compound  space group  case  theory  remark  result  experiment
tetragonal PbTiO3  P4mm  -1% biaxial strain in the (001) plane  DFT-PBEsol  doubtful  unit cell dimension c 4.409 Å  unstrained PbTiO3 (P4mm): a = 3.899, c = 4.167 Å (158 K, diffraction)
BeZn2S3  No. 156  +3% biaxial strain in the (10-10) plane  DFT-PBEsol  -  unit cell dimension c 9.300 Å; density 3.588 g/cc; average nearest-neighbor distance ⟨dNN⟩ 2.225 Å; shortest Zn–neighbor distance in the first coordination shell 2.305 Å; longest Zn–X distance (X = first-shell neighbor) 2.359 Å; strain perpendicular to the (10-10) plane -2.237 %  -
CdCl2  No. 166  +2.4% uniaxial strain along [11-20]  PBE+D3(BJ)  -  unit cell dimension c 17.33 Å; density 4.026 g/cc; average nearest-neighbor distance ⟨dNN⟩ 2.636 Å; shortest Cd–neighbor distance in the first coordination shell 2.636 Å; longest Cd–X distance (X = first-shell neighbor) 2.674 Å; ⟨ε⊥⟩ -0.799 %  unstrained CdCl2 (C19, R-3m): density = 4.049 g/cm³; unstrained CdCl2 (hexagonal, R-3m): a = 3.854, c = 17.46 Å
wurtzite SiC  -  -1% biaxial strain in the (10-10) plane  DFT-PBEsol  -  unit cell dimension c 4.997 Å; density 3.274 g/cc; average nearest-neighbor distance ⟨dNN⟩ 1.872 Å; shortest Si–neighbor distance in the first coordination shell 1.872 Å; longest Si–X distance (X = first-shell neighbor) 1.882 Å; strain perpendicular to the (10-10) plane 0.339 %  unstrained SiC (2H wurtzite, P63mc): density = 3.2 g/cm³ (single crystal, X-ray density, X-ray diffraction); unstrained SiC (2H, P63mc): a = 3.076, c = 5.058 Å
SnGeO4  No. 119  -4.5% biaxial strain in the (100) plane  DFT-PBEsol  -  unit cell dimension c 9.268 Å; density 6.175 g/cc; average nearest-neighbor distance ⟨dNN⟩ 1.883 Å; shortest Ge–neighbor distance in the first coordination shell 1.820 Å; longest Ge–X distance (X = first-shell neighbor) 2.012 Å; strain perpendicular to the (100) plane 3.196 %  -
SiGe  P-6m2  -1.2% biaxial strain in the (10-10) plane  DFT-r2SCAN  -  unit cell dimension c 6.373 Å; density 4.000 g/cc; average nearest-neighbor distance ⟨dNN⟩ 2.362 Å; shortest Si–neighbor distance in the first coordination shell 2.344 Å; longest Si–X distance (X = first-shell neighbor) 2.391 Å; strain perpendicular to the (10-10) plane 0.506 %  -
Zr2Ni  No. 140  -1.2% uniaxial strain along [100]  DFT-PBEsol  -  unit cell dimension c 5.160 Å; density 7.562 g/cc; average nearest-neighbor distance ⟨dNN⟩ 2.667 Å; shortest Ni–neighbor distance in the first coordination shell 2.580 Å; longest Ni–X distance (X = first-shell neighbor) 2.736 Å; ⟨ε⊥⟩ 0.503 %  unstrained Zr2Ni (I4/mcm): density = 7.234 g/cm³ (single crystal, 293 K); unstrained Zr2Ni (I4/mcm): a = 6.49, c = 5.252 Å
low cristobalite (SiO2)  -  -  DFT-PBEsol  doubtful  unit cell dimension c 7.041 Å  a = 4.97, c = 6.94 Å (low-cristobalite)
cristobalite-type BPO4  I-4  +3% biaxial strain in the (100) plane  DFT-PBEsol  -  unit cell dimension c 6.874 Å; density 2.590 g/cc; average nearest-neighbor distance ⟨dNN⟩ 1.485 Å; shortest O–neighbor distance in the first coordination shell 1.468 Å; longest O–X distance (X = first-shell neighbor) 1.545 Å; strain perpendicular to the (100) plane 0.013 %  BPO4 (tetragonal, I-4): a = 4.338, c = 6.651 Å (hydrothermally grown); unstrained BPO4 (high-cristobalite type, I-4): density = 2.802 g/cm³ (X-ray density)
AgHF2  No. 166  -  DFT-PBEsol  doubtful  unit cell dimension c 14.05 Å  -
hcp Mg  No. 194  +1.5% biaxial strain in the (10-10) plane  DFT-PBEsol  -  unit cell dimension c 5.216 Å; density 1.773 g/cc; average nearest-neighbor distance ⟨dNN⟩ 3.149 Å; shortest Mg–neighbor distance in the first coordination shell 3.149 Å; longest Mg–X distance (X = first-shell neighbor) 3.229 Å; strain perpendicular to the (10-10) plane -1.902 %  unstrained Mg (hex, P63/mmc): density = 1.74 g/cm³; unstrained Mg (hexagonal, P63/mmc): a = 3.203, c = 5.199 Å
w-BN  -  -1% biaxial strain in the (10-10) plane  DFT-PBEsol  -  unit cell dimension c 4.163 Å; density 3.564 g/cc; average nearest-neighbor distance ⟨dNN⟩ 1.550 Å; shortest B–neighbor distance in the first coordination shell 1.550 Å; longest B–X distance (X = first-shell neighbor) 1.559 Å; strain perpendicular to the (10-10) plane 0.217 %  unstrained BN (wurtzite (B4), P63mc): a = 2.55, c = 4.215 Å (X-ray powder diffraction); unstrained BN (wurtzite, P63mc): density = 3.48 g/cm³ (300 K)
MgZnO2  No. 115  -1.6% biaxial strain in the (100) plane  DFT-PBEsol  -  unit cell dimension c 4.409 Å; density 4.352 g/cc; average nearest-neighbor distance ⟨dNN⟩ 1.958 Å; shortest Zn–neighbor distance in the first coordination shell 1.967 Å; longest Zn–X distance (X = first-shell neighbor) 1.970 Å; strain perpendicular to the (100) plane 1.439 %  -
BaAu2  P6/mmm  +0.5% biaxial strain in the (10-10) plane  DFT-PBEsol  -  unit cell dimension c 4.149 Å; density 10.77 g/cc; average nearest-neighbor distance ⟨dNN⟩ 2.982 Å; shortest Au–neighbor distance in the first coordination shell 2.757 Å; longest Au–X distance (X = first-shell neighbor) 2.758 Å; strain perpendicular to the (10-10) plane -0.535 %  unstrained BaAu2 (P6/mmm): a = 4.804, c = 4.119 Å (diffraction)
GeC  No. 166  +1% uniaxial strain along [1-100]  DFT-PBEsol  -  unit cell dimension c 16.38 Å; density 5.654 g/cc; average nearest-neighbor distance ⟨dNN⟩ 1.781 Å; shortest Ge–neighbor distance in the first coordination shell 2.005 Å; longest Ge–X distance (X = first-shell neighbor) 2.013 Å; ⟨ε⊥⟩ -0.135 %  -